| Crystal | Space group | Case | Functional | Remark | Result | measured |
|---|---|---|---|---|---|---|
| Na3BS3 | C2/c | neutral boron vacancy, simulation box of 28 atoms | DFT (PBEsol) | doubtful | computed maximum gap around the Fermi energy 0.844 eV | - |
| PbCO2Cl | C2/m | substitutional phosphorus on the carbon site, sublattice concentration 1/8 | TM | doubtful: the cell's symmetry or starting geometry may have kept it from a lower structure | computed maximum gap around the Fermi energy 1.959 eV; computed HOMO-LUMO gap 0.781 eV | - |
| Gd3Cu3Sb4 | I-43d | - | DFT (r2SCAN) | - | computed maximum gap around the Fermi energy 0.285 eV; computed HOMO-LUMO gap 0.285 eV | - |
| scandium gallium aluminum nitride (Sc2GaAl3N6) | P4mm | substitutional indium on the aluminum site (site 3 of 3), sublattice concentration 1/12 | hybrid DFT (HSE06) | - | computed maximum gap around the Fermi energy 1.929 eV; computed HOMO-LUMO gap 1.929 eV | - |
| ordered Sc0.375In0.375Al0.25N | P3m1 | - | DSH | - | computed maximum gap around the Fermi energy 3.131 eV; computed HOMO-LUMO gap 3.131 eV | - |
| cesium palladium antimonide (Cs2PdSb2) | C2/c | substitutional silver on the palladium site, sublattice concentration 1/6 | hybrid DFT (HSE06) | - | computed maximum gap around the Fermi energy 0.827 eV; computed HOMO-LUMO gap 0.000 eV | - |
| ordered LiIn0.5Al0.5Se2 | I-42m | substitutional lead on the indium site, sublattice concentration 1/4 | M05 | doubtful | computed maximum gap around the Fermi energy 0.686 eV; total spin magnetic moment of the cell 0.500 μB; largest on-site spin moment 0.075 μB | - |
| Sb2SSeI2 | Pm | substitutional chlorine on the sulfur site, sublattice concentration 1/4 | r2SCAN+D3(BJ) | - | computed maximum gap around the Fermi energy 1.131 eV; computed HOMO-LUMO gap 0.000 eV | - |
| ordered RbAgSe0.5Te0.5 | P-6m2 | substitutional lead on the silver site (next to 3 Te), sublattice concentration 1/8 | hybrid DFT (HSE06) | - | computed maximum gap around the Fermi energy 1.272 eV; computed HOMO-LUMO gap 0.000 eV | - |
| barium indium telluride (BaIn2Te4) | Cccm | substitutional bismuth on the tellurium site (site 1 of 2), sublattice concentration 1/16 | hybrid DFT (HSE06) | - | computed maximum gap around the Fermi energy 0.909 eV; computed HOMO-LUMO gap 0.909 eV; total spin magnetic moment of the cell 1 μB; largest on-site spin moment 0.403 μB | - |
| magnesium scandium niobium oxide (Mg2ScNbO6) | R3 | substitutional hafnium on the niobium site, sublattice concentration 1/4 | HSE12s | - | computed maximum gap around the Fermi energy 5.016 eV; computed HOMO-LUMO gap 0.312 eV; total spin magnetic moment of the cell 1 μB; largest on-site spin moment 0.295 μB | - |
| magnesium cadmium sulfide (MgCd5S6) | R3 | neutral cadmium self-interstitial, simulation box of 24 atoms | hybrid DFT (HSE06) | - | computed maximum gap around the Fermi energy 1.647 eV; computed HOMO-LUMO gap 1.647 eV | - |
| Rb2CaZnF6 | Fm-3m | O substituting for F, 1 in 24 | DD-RSH-CAM | doubtful: the run may have ended in a false, metastable or unconverged electronic or spin state | computed maximum gap around the Fermi energy 6.006 eV; computed HOMO-LUMO gap 0.000 eV; largest on-site spin moment 0.985 μB | - |
| SnI2O6F2 | P21 | neutral F vacancy (site 2 of 2), 44-atom cell | HSE06+D3(BJ) | - | computed maximum gap around the Fermi energy 2.115 eV; computed HOMO-LUMO gap 1.161 eV; total spin magnetic moment of the cell 1 μB; largest on-site spin moment 0.142 μB | undoped SnI2O6F2 (P21): band gap = 4.08 eV |
| MnNiF6 | R-3 | Sn substituting for Mn, 1 in 4 | DFT (PBEsol) | - | computed maximum gap around the Fermi energy 0.890 eV; computed HOMO-LUMO gap 0.890 eV | - |
| Y3SbO7 | Cmcm | Sn substituting for Sb, 1 in 4 | DFT (PBEsol) | - | computed maximum gap around the Fermi energy 3.260 eV; computed HOMO-LUMO gap 0.000 eV | - |
| ordered In0.75Al0.25N | Pmm2 | - | DFT (LDA) | - | computed maximum gap around the Fermi energy 0.289 eV; computed HOMO-LUMO gap 0.289 eV | - |
| K2MnI5 | I4mm | neutral I vacancy (1-fold site), 32-atom cell | r2SCAN+rVV10 | - | computed maximum gap around the Fermi energy 0.979 eV; computed HOMO-LUMO gap 0.000 eV | - |
| ordered Cd0.5Zn0.5S0.8Se0.2 | Cm | substitutional tellurium on the selenium site (site 2 of 2), sublattice concentration 1/4 | DD-r2SCANH | - | computed maximum gap around the Fermi energy 2.182 eV; computed HOMO-LUMO gap 2.182 eV | - |
| AcNa2SbTe4 | P2/m | neutral tellurium-on-antimony antisite defect, simulation box of 32 atoms | DFT (PBEsol) | - | computed maximum gap around the Fermi energy 0.598 eV; computed HOMO-LUMO gap 0.000 eV | - |
| SiO2 | C2 | substitutional antimony on the silicon site (site 4 of 4), with 12.5% antimony | hybrid DFT (HSE06) | - | computed maximum gap around the Fermi energy 3.261 eV; computed HOMO-LUMO gap 2.084 eV; total spin magnetic moment of the cell 1 μB; largest on-site spin moment 0.382 μB | undoped SiO2 (phase not stated): band gap = 9.0 eV (300 K) |
| Ga8NP7 | R3 | neutral phosphorus-on-gallium antisite defect (site 1 of 4), simulation box of 32 atoms | hybrid DFT (HSE06) | - | computed maximum gap around the Fermi energy 0.874 eV; computed HOMO-LUMO gap 0.874 eV | - |
| β-KP2SbSe6 | P21 | neutral selenium-on-antimony antisite defect, simulation box of 40 atoms | DFT (PBEsol) | - | computed maximum gap around the Fermi energy 1.031 eV; computed HOMO-LUMO gap 0.103 eV | - |
| AsSeCl | - | neutral As-on-Se antisite in a sheet, 36-atom cell | hybrid DFT (HSE06) | - | computed maximum gap around the Fermi energy 1.661 eV; computed HOMO-LUMO gap 0.000 eV | - |
| bismuth titanium oxide (Bi2TiO5) | Cmc21 | - | hybrid DFT (HSE06) | - | computed maximum gap around the Fermi energy 3.870 eV; computed HOMO-LUMO gap 3.870 eV | - |
| LiNbO3-type TiZnO3 | R3c | substitutional chromium on the titanium site, sublattice concentration 1/8 | CAM-B3LYP | - | computed maximum gap around the Fermi energy 5.812 eV; computed HOMO-LUMO gap 5.812 eV; total spin magnetic moment of the cell 2 μB; largest on-site spin moment 1.723 μB | undoped TiZnO3 (R-3): band gap = 3.1 eV |
| Cd5MgS2Te4 | Cm | neutral tellurium vacancy (site 3 of 4), simulation box of 24 atoms | GW (G₀W₀@r2SCAN) | - | computed maximum gap around the Fermi energy 1.534 eV; computed HOMO-LUMO gap 1.534 eV | - |
| Rb2NaLiTe2 | P-4m2 | Br substituting for Te, 1 in 8 | DFT (PBEsol) | - | computed maximum gap around the Fermi energy 1.783 eV; computed HOMO-LUMO gap 0.000 eV | - |
| WSSe | Pnnm | - | MGGAC | - | computed maximum gap around the Fermi energy 1.164 eV; computed HOMO-LUMO gap 1.164 eV | WSSe (P3m1): optical gap = 1.9 eV (film, 1 layer, 0 K, photoluminescence) |
| magnesium silver gallium selenide (MgAgGaSe3) | Cm | - | DFT (LDA) | - | computed maximum gap around the Fermi energy 0.201 eV; computed HOMO-LUMO gap 0.201 eV | - |
| beta-PbO2 | - | substitutional rhodium on the lead site, sublattice concentration 1/8 | hybrid DFT (HSE06) | doubtful: the moment doesn't fit the electron count, so bands are partly filled on this k-mesh | computed maximum gap around the Fermi energy 0.312 eV; computed HOMO-LUMO gap 0.000 eV; total spin magnetic moment of the cell 1.25 μB; largest on-site spin moment 0.828 μB | undoped PbO2 (β, P42/mnm): optical gap = 1.7 eV |
| Cd4Mg2SeTe5 | P3m1 | neutral cadmium vacancy (site 4 of 4), simulation box of 48 atoms | DFT (LDA) | - | computed maximum gap around the Fermi energy 0.443 eV; computed HOMO-LUMO gap 0.000 eV | - |